Calculations on the (11-20) surface of Sn2GeSi in R3m (6.5 Å film, hydrogen-capped) with PBE yield a VBM depth below vacuum of 4.7 eV.
With MS2, we obtain for a (0001) surface slab of Zn (ca. 7 Å thick, outermost zinc exchanged for aluminum) a work function φ of 3.6 eV.
With PET-MAD-S 1.6 (machine-learned potential), we obtain for the tetragonal Ga2S2Te(100) surface in I4_1md, no. 109 (10.8-Å-thick slab) (remark: doubtful: the cell's symmetry or starting geometry may have kept it from a lower structure) a surface energy γ of 0.8 J m-2.
With HSE06@PBE, we obtain for the (001) surface of MgSn2O5 in Cmcm (15.3 Å film) a theoretical minimum vertical band gap of 2.759 eV.
With PBEsol, we obtain for an In_Ge center in a sheet of GeSe2 (1 of 12 replaced) (remark: doubtful) a total spin moment per cell of 0.453 μ_B and a highest spin moment of any atom of 0.017 μ_B.
With vdW-DF-cx, we obtain for LiCrSSe in R3m a net spin moment of 0.8 μB/atom.
Calculations on the orthorhombic FeCoNi(010) surface in Imm2, no. 44 (3.5-Å-thick slab) with LDA yield a highest spin moment of any atom of 2.608 μ_B.
Calculations on a neutral V_Ge center in a sheet of GeSc2SeTe3 (pure-element reservoirs, 28-atom supercell) with LDA (remark: doubtful: it includes the strain energy of another functional's geometry) yield an E_f of 1.8 eV.
With revPBE, we obtain for the monoclinic BaAu2PbO4(010) surface in C2/m, no. 12 (7.6-Å-thick slab) (remark: doubtful: it includes the strain energy of another functional's geometry) a surface energy γ of 0.3 J m-2.
Calculations on a neutral V_O center in gahnite (ZnAl2O4) (cell size N_atoms = 28) with r2SCAN yield an average nearest-neighbor outward relaxation at the defect site of -0.090 Å and a largest host-atom relaxation distance of 0.454 Å.
With rev-vdW-DF2, we obtain for a nanosheet of orthorhombic WMoSe4 in Pmma, no. 51 (layer count 1) (remark: doubtful) a CBM effective mass of 0.50 m_0.
Calculations on 6H-ZnS with SevenNet-0 (machine-learned potential) yield a ΔE_f of -0.8 eV per atom. In the lab, ZnS (sphalerite, F-43m) shows a formation enthalpy of -206 kJ/mol (298 K).
With rSCAN, we obtain for 2H-TaS2 a near-Fermi-level density of states (DOS, window half-width ≈ 0.2 eV) of 0.728 states/eV per atom.
Calculations on N substituting for O in K2TaSbO6 in Fm-3m (1 in 24) with LDA yield a total spin moment per cell of 1 μ_B and a highest spin moment of any atom of 0.563 μ_B.
Calculations on a neutral Al vacancy in LiAg2Al in Fm-3m (32-atom cell) with r2SCAN (remark: doubtful) yield a near-Fermi-level density of states (DOS, window half-width ≈ 0.4 eV) of 0.259 states/eV per atom.
Calculations on a neutral V_Sb center (site 3 of 3) in a sheet of ScSb3Se2Te4 (cell size N_atoms = 20) with revPBE (remark: doubtful: the cell, or its vacuum, may be too small for this result) yield a total spin moment per cell of 1 μ_B and a highest spin moment of any atom of 0.480 μ_B.
With r2SCAN, we obtain for the D022 TaAl3(100) surface (15.3-Å-thick slab) a surface energy γ of 2.1 J m-2.
Calculations on a neutral C_i center in monoclinic YCI in C2/m, no. 12 (cell size N_atoms = 24) with PBE+D3(BJ) yield a near-Fermi-level density of states (DOS, window half-width ≈ 0.4 eV) of 0.163 states/eV per atom.
With PBEsol, we obtain for rhombohedral Ga2O3 in R3m, no. 160 an atomic volume of 10 Å³/atom. In experiments on Ga2O3 (C2/m), the volume is 10.44 Å³/atom (273 K, diffraction).
Calculations on a Ga_Si center (site 2 of 2) in tetragonal GeSi5N8 in I-4, no. 82 (1 of 10 replaced) with PBE yield an a of 6.562 Å, a c-axis lattice parameter of 6.674 Å, an average distance from the dopant site to its 4 nearest neighbors of 1.942 Å and a per-atom volume change ΔV/V_0 of 2.177 %.
Calculations on the trigonal In2AlP2As(11-20) surface in P3m1, no. 156 (6.2-Å-thick slab) with HSE06@PBE yield an electron affinity χ of 4.4 eV.
With revTPSS, we obtain for an O_N center in trigonal In3NAs2 in P3m1, no. 156 (1 of 4 replaced) (remark: doubtful: it includes the strain energy of another functional's geometry) a ΔE_sub of -3.0 eV.
Calculations on a neutral V_P center (site 2 of 5) in triclinic Ga3Al3P5As in P1, no. 1 (cell size N_atoms = 24) with HSEsol (remark: doubtful) yield a total spin moment per cell of 0.000 μ_B and a highest spin moment of any atom of 0.000 μ_B.
Calculations on cubic LaB6 in Pm-3m, no. 221 with PBEsol yield an a of 4.131 Å, a crystallographic density D_x of 4.800 g cm⁻³, a nearest-neighbor distance averaged over all atoms of 1.847 Å and a shortest interatomic distance of 1.648 Å. In the lab, it shows a = 4.156 Å (cubic hexaboride) and a density of 4.72 g/cm³ (cubic, CsCl type).